Simulation summary

Task: estimate the HSE06 result for orthorhombic LaInO₃ (space group Pnma).
Answer: cell parameter a 5.944 Å, cell parameter along the b axis 8.250 Å, unit-cell edge length c 5.716 Å, density ρ 7.150 g/cm^3, mean nearest-neighbour (NN) spacing 2.206 Å and mean separation ⟨d⟩ between indium and its 6 closest neighbors 2.173 Å
When it is measured, a = 5.92, b = 8.2, c = 5.71 Å (polycrystal, 95% dense, powder X-ray diffraction, on the paper's own axes).

Task: estimate the r2SCAN result for P(O) (site 1 of 4) in Ba₄Ru₃O₁₀ (space group Cmce) (on 1 of 20 sublattice sites).
Answer: cell parameter a 5.887 Å, cell parameter along the b axis 13.32 Å, unit-cell edge length c 13.39 Å, mean distance between the dopant and its 2 nearest neighbours 2.079 Å and volume change per atom 4.501 %

Task: estimate the HSE06 result for ZrPd₂O₆ (space group P-31m).
Answer: cell parameter a 5.055 Å, unit-cell edge length c 4.528 Å, density ρ 6.630 g/cm^3, mean nearest-neighbour (NN) spacing 1.986 Å and smallest interatomic separation 1.971 Å

Task: estimate the r2SCAN result for Re(Zn) (site 2 of 2) in 4H-ZnS (on 1 of 16 sublattice sites).
Answer: cell parameter a 3.813 Å, unit-cell edge length c 12.45 Å, mean distance between the dopant and its 4 nearest neighbours 2.305 Å and volume change per atom 0.104 %

Q: What does r2SCAN give for S(O) (site 3 of 4) in K₂CdP₂O₇ (space group C2/c) (on 1 of 14 sublattice sites)?
A: The cell parameter a is 9.833 Å, the cell parameter along the b axis is 5.629 Å, the unit-cell edge length c is 13.01 Å, the mean shortest interatomic distance from the doping site is 1.959 Å and the volume change per atom is 4.222 %.

Task: estimate the r2SCAN result for Ni(Cu) in Ti₂FePt₂CuAl₂ (space group P-4m2) (on 1 of 4 sublattice sites).
Answer: cell parameter a 4.289 Å, unit-cell edge length c 6.127 Å, mean distance between the dopant and its 8 nearest neighbours 2.628 Å and volume change per atom -0.355 %

Task: estimate the r2SCAN result for triclinic CaGe₂O₅.
Answer: cell parameter a 5.421 Å, cell parameter along the b axis 5.537 Å and unit-cell edge length c 6.881 Å
Experimentally, it has c = 6.862 Å (powder X-ray diffraction, on the paper's own axes).

Q: What does PBEsol give for a (110)-oriented film of Sr₂CaMg₃ (around 9 Å in thickness, indices relative to the ordered structure's axes)?
A: The cell parameter a is 5.743 Å, the cell parameter along the b axis is 12.21 Å, the mean nearest-neighbour (NN) spacing is 3.414 Å and the vertical height h between the lowest and highest atoms is 5.887 Å.

Task: estimate the r2SCAN result for Pb substituting for Ga (site 5 of 5) in InGa5As3Sb3 (space group Pm) (1 in 10).
Answer: cell parameter a 7.414 Å, cell parameter along the b axis 4.290 Å, unit-cell edge length c 10.48 Å, mean distance between the dopant and its 4 nearest neighbours 2.831 Å and volume change per atom 3.652 %

Task: estimate the PBEsol result for In₃Al₄P₄Sb₃ (space group R3m).
Answer: cell parameter a 4.153 Å and unit-cell edge length c 72.70 Å

Task: estimate the r2SCAN result for W(Cr) in A-site-ordered perovskite YCr₄Cu₃O₁₂ (on 1 of 8 sublattice sites) (remark: doubtful).
Answer: cell parameter a 7.305 Å, mean distance between the dopant and its 6 nearest neighbours 1.912 Å and volume change per atom 2.547 %

Q: What does r2SCAN give for W(Ta) in HfTa₂Nb₂C₅ (space group R-3m) (on 1 of 8 sublattice sites)?
A: The cell parameter a is 3.184 Å, the unit-cell edge length c is 38.88 Å, the mean distance between the dopant and its 6 nearest neighbours is 2.230 Å and the volume change per atom is -0.322 %.

Task: estimate the r2SCAN result for Re substituting for Sn in Cu2SnTe3 (space group Cm) (1 in 5).
Answer: cell parameter a 7.436 Å, cell parameter along the b axis 12.87 Å, unit-cell edge length c 4.338 Å, mean distance between the dopant and its 4 nearest neighbours 2.558 Å and volume change per atom -2.104 %

Q: What does r2SCAN give for Ti₃VC₂ (space group P6₃/mmc)?
A: The cell parameter a is 3.002 Å and the unit-cell edge length c is 18.96 Å.

Task: estimate the r2SCAN+D3(BJ) result for β-GaS (space group P6₃/mmc).
Answer: cell parameter a 3.579 Å and unit-cell edge length c 15.51 Å
In the lab, it shows a = 3.585, c = 15.5 Å (hP8).

Task: estimate the HSE06 result for SrVZnF₆ (space group P312).
Answer: cell parameter a 5.415 Å, unit-cell edge length c 5.198 Å, density ρ 3.999 g/cm^3, mean nearest-neighbour (NN) spacing 2.094 Å and smallest interatomic separation 2.045 Å

Q: What does r2SCAN give for Co(Pt) in VPt₂Pd₆ (space group Fmmm) (on 1 of 6 sublattice sites) (remark: doubtful)?
A: The cell parameter a is 3.884 Å, the cell parameter along the b axis is 11.58 Å, the unit-cell edge length c is 11.72 Å, the mean distance between the dopant and its 12 nearest neighbours is 2.714 Å and the volume change per atom is -0.446 %.

Task: estimate the PBEsol result for Bi(Sb) in Au₇AgIn₂Sb₂ (space group I4/mmm) (on 1 of 4 sublattice sites).
Answer: cell parameter a 3.990 Å, unit-cell edge length c 33.03 Å, mean distance between the dopant and its 5 nearest neighbours 2.827 Å and volume change per atom 0.915 %

Task: estimate the r2SCAN result for Ni4AgS8 (space group F-43m).
Answer: cell parameter a 9.651 Å, density ρ 4.427 g/cm^3, mean nearest-neighbour (NN) spacing 2.278 Å and smallest interatomic separation 2.262 Å

Task: estimate the r2SCAN result for a substitutional vanadium impurity at the Ta site (next to 5 Ta and 3 W) in Ta₄W₃ (space group R-3m) (on 1 of 16 sublattice sites).
Answer: cell parameter a 4.558 Å, unit-cell edge length c 19.58 Å, mean distance between the dopant and its 8 nearest neighbours 2.753 Å and volume change per atom -0.846 %

Q: What does r2SCAN give for Ge substituting for P in In3PSb2 (space group P-3m1) (1 in 4)?
A: The cell parameter a is 4.108 Å, the unit-cell edge length c is 10.62 Å, the mean distance between the dopant and its 6 nearest neighbours is 2.837 Å and the volume change per atom is 0.906 %.

Q: What does HSE06 give for Sn substituting for Si in SrTiSi2O7 (space group Cmcm) (1 in 8)?
A: The cell parameter a is 5.344 Å, the cell parameter along the b axis is 14.86 Å, the unit-cell edge length c is 7.142 Å and the volume change per atom is 2.508 %.

Q: What does r2SCAN give for Sr₂Rh (space group Fm-3m)?
A: The cell parameter a is 7.286 Å, the density ρ is 4.777 g/cm^3, the mean nearest-neighbour (NN) spacing is 3.155 Å and the smallest interatomic separation is 3.155 Å.

Task: estimate the r2SCAN result for Au(Si) in Hf₂Si (space group I4/mcm) (on 1 of 8 sublattice sites).
Answer: cell parameter a 6.587 Å, unit-cell edge length c 5.205 Å, mean distance between the dopant and its 10 nearest neighbours 2.807 Å and volume change per atom 1.583 %

Q: What does r2SCAN give for C(N) (next to 4 Sc and 2 Y) in YSc₂N₃ (space group Pmmn) (C doping level: 8.33%)?
A: The cell parameter a is 3.273 Å, the cell parameter along the b axis is 4.682 Å, the unit-cell edge length c is 9.877 Å, the mean distance between the dopant and its 6 nearest neighbours is 2.347 Å and the volume change per atom is 1.009 %.

Task: estimate the PBEsol result for a (010) film of RbCo3O6 (about 13 Å thick (on the ordered crystal's own axes)).
Answer: cell parameter a 4.838 Å, cell parameter along the b axis 6.761 Å, mean nearest-neighbour (NN) spacing 1.928 Å and vertical height h between the lowest and highest atoms 11.08 Å

Task: estimate the PBEsol result for Bi substituting for Se in AgInSe2 (space group R-3m) (1 in 26).
Answer: cell parameter a 3.954 Å, unit-cell edge length c 19.43 Å, mean distance between the dopant and its 6 nearest neighbours 2.952 Å and volume change per atom 1.119 %

Task: estimate the PBEsol result for Ti₂WCo₃Ge₃ (space group Amm2).
Answer: cell parameter a 3.668 Å, cell parameter along the b axis 10.46 Å, unit-cell edge length c 6.182 Å, density ρ 9.437 g/cm^3, mean nearest-neighbour (NN) spacing 2.419 Å and mean separation ⟨d⟩ between germanium and its 9 closest neighbors 2.487 Å

Q: What does PBEsol give for hexagonal YGaO₃ (space group P6₃cm)?
A: The cell parameter a is 6.037 Å and the unit-cell edge length c is 11.60 Å.
In the lab, it shows a = 6.065, c = 11.615 Å.

Task: estimate the r2SCAN result for C(Ge) (site 5 of 5) in Sn₃Ge₅Si₄ (space group Cm) (on 1 of 15 sublattice sites).
Answer: cell parameter a 15.15 Å, cell parameter along the b axis 4.036 Å, unit-cell edge length c 9.702 Å, mean distance between the dopant and its 4 nearest neighbours 2.097 Å and volume change per atom -3.319 %

Task: estimate the r2SCAN result for BaMgAu2Al2 (space group P-3m1).
Answer: cell parameter a 4.502 Å and unit-cell edge length c 7.922 Å

Q: What does HSE06 give for I(Se) (3-fold site) in Sr₂GeSe₄ (space group Ama2) (on 1 of 16 sublattice sites)?
A: The cell parameter a is 10.75 Å, the cell parameter along the b axis is 10.66 Å, the unit-cell edge length c is 7.449 Å, the mean shortest interatomic distance from the doping site is 3.073 Å and the volume change per atom is 3.109 %.